Simulation summary

At the rev-vdW-DF2 level, GaAl₂InTeSe₃ (Cm, monoclinic) shows a volume of 28.3 A^3/atom.
According to r2SCAN+D4+SOC, BaSrAu2P2 (P-3m1) has a computed E_gap of 0.00 eV.
According to PBEsol on HSE06 bands with spin–orbit coupling, ordered AlAs₀.₅Sb₀.₅ (R3m, rhombohedral) (+1% uniaxial strain along [0001]) has a μ_n (directional avg., T = 300 K) of 3040 cm²/(V s), a μ_e along the stress axis at 300 K of 2715 cm²/(V s), an average electron mobility perpendicular to the stress at 300 K of 3203 cm²/(V s), a directionally averaged hole mobility at 300 K of 644.6 cm²/(V s), a hole mobility parallel to the applied stress at 300 K of 131.6 cm²/(V s) and a mean transverse hole mobility μ_h (⊥ loading axis, T = 300 K) of 901.1 cm²/(V s).
At the r²SCAN level, TiAu₂Cs₂S₄ (C222, orthorhombic) shows an ε_∞ (isotropic average) of 5.476 and a n_avg (long-wavelength limit, mean over directions) of 2.340.
According to HSE, ScGe₂SbTe₅ (Cm, monoclinic) has a volume of 30.4 A^3/atom.
At the GGA-PBEsol level, Cu₃V (I4/mmm, tetragonal) (on the lattice of VNi3) shows a DOS near E_F (about ±0.2 eV) of 1.019 states/eV per atom, a mean carrier speed at the Fermi energy of 2.054 10⁵ m/s, a spin polarisation near the Fermi level of 9.03 % and a largest atomic spin magnetic moment of 0.503 Bohr magnetons.
At the DD-PBE0 level, GaIn₂Na₃O₆ (P3̄1m, trigonal) (+2% uniaxial strain along [0001]) shows a computed E_gap of 4.71 eV.
At the TM level, base-centered orthorhombic (BCO) TiNi shows a volume of 13.4 A^3/atom. Experimentally, TiNi (P21/m) has a volume of 13.69 Å³/atom (diffraction).
According to PET-OMat-S (machine-learned potential), CuNiH3 (Pm-3m) has a B_0 of 137 GPa.
At the LDA level, WPt8 (I4/mmm) shows a volume of 14.9 A^3/atom.
According to HSE, ordered Sn₀.₅Ge₁.₅C (P3m1, trigonal) (-1.6% biaxial strain in the (0001) plane) has a DOS near E_F (about ±0.2 eV) of 0.128 states/eV per atom, an energy relative to the unstrained structure of 6.479 meV/atom and an average in-plane stress (tensile positive) of -3.659 GPa.
According to r²SCAN, Cu₂PtNiSr₄P₄ (Imm2, orthorhombic) has a crystal density of 5.695 g/cm³, an average nearest-neighbor distance ⟨d_NN⟩ of 2.585 Å, an a of 4.034 Å, a b of 17.68 Å, a unit-cell edge length c of 6.990 Å and a mean interatomic distance between nickel and its 3 nearest neighbouring atoms of 2.248 Å.
At the GGA-PBEsol level, CaLaCoCu (Amm2) shows a lowest ω_opt(Γ) (< 0 if imaginary) of 72.01 cm⁻¹.
At the r²SCAN level, Nb₃MoC₂N₂ (P3m1, trigonal) shows a room-temperature resistivity of 28.2 μΩ·cm.
At the r2SCAN+D4 level, Al₃In₃NP₅ (P3m1, trigonal) shows a volume of 21.1 A^3/atom.
At the PET-MAD-S 1.6 (machine-learned potential) level, B₄AlPSb₄ (R3m, rhombohedral) (remark: without LO-TO splitting) shows a highest Γ-point phonon frequency of 721 cm⁻¹.
According to r2SCAN+D3(BJ), Mg2Al2S2Se3 (P-3m1) (remark: without LO-TO splitting) has a highest Γ-point phonon frequency of 582 cm⁻¹.
At the HSE level, Ag4SSe (P4mm) shows a volume of 25.8 A^3/atom.
At the SevenNet-l3i5 (machine-learned potential) level, Nb₂GaLuO₈ (Cm, monoclinic) shows a volume of 14.1 A^3/atom.
At the MS0 level, Sc3MgO (Pm-3m) shows an E_f of -1.28 eV per atom.
According to HSE, V₂NbTa₃N₆ (P6̄, hexagonal) has a volume of 10.5 A^3/atom.
At the PET-MAD-S 1.6 (machine-learned potential) level, CaAg2Ga4 (I4/mmm) shows an E_f of -0.18 eV per atom.
At the PET-MAD-S 1.6 (machine-learned potential) level, BaRaSe₂ (R3̄m, rhombohedral) shows a B_0 of 35 GPa.
According to PET-OMAD-S+D3(BJ) (machine-learned potential), Al₂Ga₃InN₆ (Pmm2, orthorhombic) has a volume of 11.5 A^3/atom.